DFT results

Calculations on a (010) slab of CdHg4Se6Zn (No. 8) (6.4 Å thick) with MACE-MPA-0 (machine-learned potential) yield a surface energy of 0.15 J/m². With PBE+D3(BJ), we obtain for an isolated sheet of SSeW (No. 8) (2-layer-thick film) (remark: doubtful) an ionization energy of 5.24 eV. With HSE06@PBE, we obtain for a (010) slab of diaspore-type GaHO2 (4.5 Å thick) a computed band gap of 4.57 eV. In experiments on GaHO2 (Pnma), the band gap is 4.9 eV (nanostructure, UV-vis absorption). Calculations on a (010) slab of Mg3SSe5Zn3 (No. 8) (6.2 Å thick) with PET-MAD-S 1.6 (machine-learned potential) yield a surface energy of 0.51 J/m². With SevenNet-l3i5 (machine-learned potential), we obtain for a (11-20) slab of C2SiTa (No. 156) (6.4 Å thick) a surface energy of 1.74 J/m². With PBE, we obtain for Na3LiBr3Cl (R3m) a transverse speed of sound in a polycrystal of 1.228 km/s and an elastic Debye temperature of 130.6 K. Calculations on Al2BeO4 (No. 11) with r²SCAN yield an electron effective mass of 0.45 electron masses. With PBEsol, we obtain for an antimony-on-magnesium substitution (Sb_Mg) in CdMgO6SiSn (No. 146) (1/4 substitution) a substitution energy of 6.26 eV. With PBEsol0, we obtain for a neutral scandium-on-antimony antisite defect (Sc_Sb) in Ge2SbScTe5 (No. 156) (simulation box of 36 atoms) a computed widest gap near the Fermi level of 1.587 eV and a computed gap between filled and empty levels of 1.587 eV. With PBEsol, we obtain for the (11-20) surface of InGaO3 (R3c) (7.9 Å film) an electron affinity of 5.49 eV. Calculations on a neutral Na vacancy (site 1 of 2) in Na3Ag2Cl5 (Immm) (30-atom cell, from the pure elements) with r²SCAN yield a formation energy of 3.90 eV. Calculations on a magnesium-on-zinc substitution (Mg_Zn) in PbZn (No. 221) (1/16 substitution) with AM05 yield a density of states within about 0.4 eV of the Fermi level of 0.459 states/eV per atom. With PBEsol, we obtain for the (110) surface of zinc-blende GaBi (F-43m) (6.7 Å film) a density of states within about 0.2 eV of the Fermi level of 0.177 states/eV per atom. With SevenNet-l3i5 (machine-learned potential), we obtain for a neutral platinum-on-rhodium antisite defect (Pt_Rh) in PtRh (No. 166) (32-atom supercell, Pt-rich conditions) a formation energy of -0.05 eV. Calculations on Sb substituting for Ge in Si7Ge (R3) (1 in 4) with GFN1-xTB (tight binding) yield a density of states within about 0.4 eV of the Fermi level of 0.228 states/eV per atom. Calculations on PbSn2Te3 (No. 12) with PBE yield a computed band gap of 0.20 eV.